Computed values

Within PBEsol, Be2Sn2P3As (space group C2) (-2.4% biaxial strain in the (001) plane) (remark: doubtful) is found to have a ⟨ε_∞⟩ of 11.85 and a zero-frequency electronic refractive index (directional average) of 3.443.

Within r2SCAN, CaMgW2O8 (space group I-4) is found to have a ⟨ε_∞⟩ of 3.778, a zero-frequency electronic refractive index (directional average) of 1.944 and a refractive index difference n_e − n_o of 0.014.

When MgSe (Fm-3m) is measured, the electronic permittivity is 5.95 (rock-salt) and the refractive index is 2.44 (rock salt, at 589 nm). Within r2SCAN, NaCl-type MgSe is found to have a ⟨ε_∞⟩ of 5.759, a zero-frequency electronic refractive index (directional average) of 2.400 and a refractive index difference n_e − n_o of 0.000.

As measured, unstrained Si3N4 (P63/m) has an electronic permittivity of 4. As measured, unstrained Si3N4 (β, P63/m) has a refractive index of 2.05 (at 589 nm, in the basal plane). beta-Si3N4 (strained +2.25% in shear between [0001] and [1-100]) was studied in r²SCAN+D3(BJ), where its ⟨ε_∞⟩ equals 4.007 and its zero-frequency electronic refractive index (directional average) equals 2.002.

Within PBEsol, Li2Be2PSb (space group P4mm) (remark: doubtful) is found to have a ⟨ε_∞⟩ of 10.13 and a zero-frequency electronic refractive index (directional average) of 3.183.

YInSe2 (space group R-3m) was studied in PBEsol (remark: doubtful), where its ⟨ε_∞⟩ equals 10.11 and its zero-frequency electronic refractive index (directional average) equals 3.180.

LaLuO3 (space group Pmn21) was studied in r²SCAN+D3(BJ)-ATM, where its ⟨ε_∞⟩ equals 4.647 and its zero-frequency electronic refractive index (directional average) equals 2.156.

La4O2Te3S (space group Cm) was studied in r²SCAN+D3(BJ) (remark: doubtful), where its ⟨ε_∞⟩ equals 7.325 and its zero-frequency electronic refractive index (directional average) equals 2.706.

Within AM05, NaICl (space group P1) is found to have a ⟨ε_∞⟩ of 3.720 and a zero-frequency electronic refractive index (directional average) of 1.929.

When unstrained Bi2Se3 (R-3m) is measured, the electronic permittivity is 29 (in the basal plane, 298 K, free-carrier (Drude) part separated, infrared reflectance oscillator fit). Bi2Se3 (space group P21/m) (biaxially strained by -3% in the (100) plane) was studied in PBEsol (remark: doubtful), where its ⟨ε_∞⟩ equals 16.73 and its zero-frequency electronic refractive index (directional average) equals 4.090.

Within PBEsol, Mg4Hg2Te3S3 (space group P1) (remark: doubtful) is found to have a ⟨ε_∞⟩ of 6.728 and a zero-frequency electronic refractive index (directional average) of 2.594.

Within N12, K2CaMgAs2 (space group P-4m2) (remark: doubtful) is found to have a ⟨ε_∞⟩ of 6.873 and a zero-frequency electronic refractive index (directional average) of 2.622.

ordered Ga0.2Al0.8Sb (space group I-4m2) was studied in PBEsol (remark: doubtful), where its ⟨ε_∞⟩ equals 12.93 and its zero-frequency electronic refractive index (directional average) equals 3.596.

As4SOSe4 (space group Cm) was studied in AK13, where its ⟨ε_∞⟩ equals 9.521 and its zero-frequency electronic refractive index (directional average) equals 3.086.

SnGe3C4 (space group Amm2) was studied in SOGGA11, where its ⟨ε_∞⟩ equals 8.454 and its zero-frequency electronic refractive index (directional average) equals 2.908.

K2Bi2O5 (space group P1) was studied in r2SCAN, where its ⟨ε_∞⟩ equals 3.588 and its zero-frequency electronic refractive index (directional average) equals 1.894.